DFT results

[r2SCAN] rhombohedral Ca4RhO6 [R-3c], at 600 K: frequency below which heat is carried in 100 nm grains (50%) = 94 cm-1, frequency below which heat is carried in 100 nm grains (90%) = 302 cm-1
[r2SCAN] orthorhombic CdGeAsP [I212121]: energy above hull = 6 meV/atom, cohesive energy = 2.96 eV/atom, density = 5.07 g/cm³
[PBEsol+U] monoclinic Ag2RhF8 [C2/m]: static dielectric constant = 8.6
[HSE06 + spin-orbit coupling] orthorhombic AgCuIn2Sn2S8 [Imm2]: undoped carriers of each sign (900 K) = 2.5e+16 per cm³
[r2SCAN+U] Sr6Ni5O15 [R32]: mean linear thermal expansion (1000 K) = 13.6 ppm/K
[r2SCAN+rVV10] orthorhombic Cu2HgSiTe2Se2 [Fmm2], at 300 K: frequency below which heat is carried in 100 nm grains (50%) = 46 cm-1, frequency below which heat is carried in 100 nm grains (90%) = 99 cm-1
[r2SCAN+rVV10] orthorhombic Ba2ScAlSe5 [Cmc21], at 600 K: lattice thermal conductivity within one 100 nm grain (a) = 1.6 W/(m K), lattice thermal conductivity within one 100 nm grain (b) = 0.45 W/(m K), lattice thermal conductivity within one 100 nm grain (c) = 0.61 W/(m K)
[r2SCAN] tetragonal ScSnO2F [P4mm] (remark: signs depend on the cell's orientation): piezoelectric strain coefficient (d15) = 5.3 pC/N, piezoelectric strain coefficient (d31) = 13.9 pC/N, piezoelectric strain coefficient (d33) = -55.6 pC/N
[r2SCAN+rVV10] triclinic NaBrO2·3H2O [P-1]: vibrational free energy (50 K) = 176 meV/atom, vibrational free energy (100 K) = 174 meV/atom, vibrational free energy (200 K) = 165 meV/atom, vibrational free energy (298 K) = 150 meV/atom, vibrational free energy (600 K) = 76 meV/atom, vibrational free energy (1000 K) = -64 meV/atom
[r2SCAN + spin-orbit coupling] tetragonal NbAs [I41md] (remark: The undoped crystal's own electrons and holes change the coefficient by 10 μV/K or more up to 10²⁰ per cm³ at 300 K, up to 10²⁰ at 600 K and up to 10²¹ at 900 K, and the second set's often at heavier doping and lower temperature too. Those values, of which some even have their sign reversed, hang on the overlap, and on giving electrons and holes the same relaxation time. r2SCAN can close a real gap. HSE06 gives these bands no gap): undoped carriers of each sign (300 K) = 4.4e+19 per cm³, undoped carriers of each sign (600 K) = 1.4e+20 per cm³, undoped carriers of each sign (900 K) = 3e+20 per cm³
[r2SCAN] 1T-PtTe2: plasma energy = 3.5 eV, root mean square Fermi speed = 0.58 ×10⁶ m/s, coupling weighted logarithmic mean phonon energy = 11 meV, coupling weighted root mean square phonon energy = 14 meV, lambda times mean square phonon energy = 64 meV², phonon energy below which half of lambda lies = 14 meV; vs experiment: plasma energy = 3.43 eV (in the basal plane, 10 K, Drude-Lorentz fit to infrared conductivity)
[r2SCAN] tetragonal Hf2Pd2GaSb [I-42d] (remark: signs depend on the cell's orientation): piezoelectric stress coefficient (e14) = -0.34 C/m², piezoelectric stress coefficient (e36) = -0.29 C/m²
[r2SCAN] orthorhombic Zr4GaN2 [Cmcm]: superconducting temperature at other mu star (0.10) = 0.35 K, superconducting temperature at other mu star (0.16) = 0.00 K
[r2SCAN] monoclinic CaMg(TeO3)2 [C2/c]: highest phonon frequency = 863 cm-1, highest longitudinal phonon frequency at gamma = 863 cm-1, mean phonon frequency = 335 cm-1, Debye temperature of the mean phonon frequency = 643 K, widest phonon gap = 109 cm-1, zero point energy = 62.4 meV/atom
[r2SCAN] rhombohedral Ba2ScNbS6 [R-3m] (remark: has imaginary modes; without LO-TO splitting): highest zone-center phonon frequency = 469 cm-1
[r2SCAN] wurtzstannite Cu2ZnSiSe4, at 600 K: median free path (heat carriers) = 73 nm, median speed (heat carriers) = 2.2 km/s, median lifetime (heat carriers) = 24 ps